We ran r²SCAN+U on α-MnMoO4-type CrVO4 (C2/m) and found that its bulk modulus is 163 GPa. When CrVO4 (orthorhombic CrVO4-type (phase III), Cmcm) is measured, the bulk modulus is 63 GPa (300 K, high-pressure powder XRD).

When CuCdAlS3 (Cm) is calculated with r²SCAN, the bulk modulus is 76 GPa.

When GaZnAgTe₃ (C222₁, No. 20) is calculated with r²SCAN, the bulk modulus is 47 GPa.

We ran r²SCAN on millerite (NiS) (R3m) and found that its bulk modulus is 74 GPa. In experiments on it, the bulk modulus is 111 GPa (single crystal, single-crystal X-ray diffraction to 34.7 GPa).

We ran r²SCAN on strontium iodide (Pnma, No. 62) and found that its bulk modulus is 16 GPa.

We ran r²SCAN on CdCoDy₄ (F4̄3m, No. 216) and found that its bulk modulus is 61 GPa.

When monoclinic aluminum niobate is calculated with r²SCAN, the bulk modulus is 193 GPa.

We ran r²SCAN+U on V₄SrO₉ (P4/n, No. 85) and found that its bulk modulus is 55 GPa.

We ran GGA-PBEsol on Co₃Si (P6₃/mmc, No. 194) and found that its bulk modulus is 275 GPa.

We ran LDA on IrMo₃ (Pm3̄n, No. 223) and found that its bulk modulus is 320 GPa.

We ran r²SCAN on Mg9Si5 (P63/m) and found that its bulk modulus is 62 GPa.

When AuGaO2 (P63/mmc) is calculated with r²SCAN, the bulk modulus is 179 GPa.